DFT results

[DFT-PBE] olivine lithium iron(II) phosphate, +0.8% isotropic strain within the (100) plane (remark: not the ground state): cell volume per atom = 11 Å3/atom; vs experiment: unstrained LiFePO4 (Pnma): volume 10.41 Å³/atom (293 K, diffraction)
[DFT-PBE] ordered PtGe0.375Si0.625 (Pm), +0.5% isotropic strain within the (001) plane: electronic density of states near the Fermi level (within about 0.4 eV) = 0.271 states/eV per atom, strain energy = 0.424 meV atom⁻¹, average in-plane stress (σxx + σyy)/2 (tensile > 0) = 1.143 GPa